Computed values

Compound, Space group, Case, measured, Theory, Remark, Result
zinc-blende CuCl, F-43m, +0.75% biaxial strain in the (110) plane, unstrained CuCl (F-43m): optical gap 3.2 eV (Z3 exciton absorption), HSE06, -, computed band-gap energy 2.3 eV
ordered AlP0.25As0.75, Cm, "biaxial ε∥ = -0.75%, (001) plane", -, GLLB-SC, -, directionally averaged hole effective mass (harmonic mean) 0.387 m₀
germanium monotelluride (GeTe), F-43m, -, GeTe (Fm-3m): volume 26.81 Å³/atom (diffraction), r²SCAN, -, mean atomic volume 38 A^3/atom
CsSr2AsI2, P-6m2, -, -, r²SCAN, doubtful: it includes the strain energy of another functional's geometry, formation energy from the elements -1.7 eV/atom
molybdenum mononitride (MoN), P63/mmc, -, -, PW91, doubtful: it includes the strain energy of another functional's geometry, relative energy E_rel (reference: P63mc structure) 12.95 meV per atom
In2Au2O3S3, C2, "+2% biaxial strain in the (100) plane, other dimensions held", -, PBEsol, -, mean nearest-neighbor separation 2.092 Å; minimum first-shell coordination distance d_min of O 2.086 Å; maximum first-shell O–neighbour separation r_max 2.256 Å
hexagonal molybdenum phosphide, -, "biaxial ε∥ = -1%, (10-10) plane", unstrained MoP (P-6m2): volume 14.35 Å³/atom (diffraction), vdW-DF-cx, -, mean atomic volume 14 A^3/atom
GaAlAsSb, R3m, +3% shear strain between [1-100] and [11-20], -, PBE, -, computed band-gap energy 0.3 eV
InAlAsSb, Pmm2, "biaxial ε∥ = +0.5%, (001) plane", -, PBE, -, lattice parameter a 4.367 Å; lattice parameter b 4.409 Å; cell parameter along the c axis 6.153 Å; density 4.745 g/cm3; mean nearest-neighbor separation 2.618 Å; minimum first-shell coordination distance d_min of Al 2.551 Å
WTeO6, P4mm, -, -, PBEsol, doubtful, directionally averaged hole effective mass (harmonic mean) 1.440 m₀
Nb4VN5, P-6m2, "biaxial ε∥ = +2%, (0001) plane", -, PET-OMat-S (machine-learned potential), -, strain energy Es 17.24 meV per atom; average in-plane stress (σxx + σyy)/2 (tensile > 0) 12.52 GPa
Sr2HfTiO6, Fm-3m, "biaxial ε∥ = +0.8%, (001) plane", -, PBEsol, -, electron effective mass m* 0.61 m₀
vanadium mononitride (VN), P63/mmc, "biaxial ε∥ = +0.5%, (0001) plane", "unstrained VN (NaCl type, Fm-3m): band gap 0 eV (a metal, no gap)", PBE, -, computed band-gap energy 0.0 eV
GaAlO3, Pmn21, "(001) plane strained biaxially by +1%, remaining dimensions unchanged", "GaAlO3 (alloy, R-3c): band gap 6.45 eV (film, XPS energy-loss onset)", LDA, -, computed band-gap energy 2.4 eV
Sr2AsH, P4/mmm, -1% biaxial strain in the (001) plane, -, PBE, -, strain energy Es 1.838 meV per atom; average in-plane stress (σxx + σyy)/2 (tensile > 0) -1.079 GPa
Pt6GeIn, P4/mmm, at p = 1.5 GPa, -, PBEsol, -, mean atomic volume 15 A^3/atom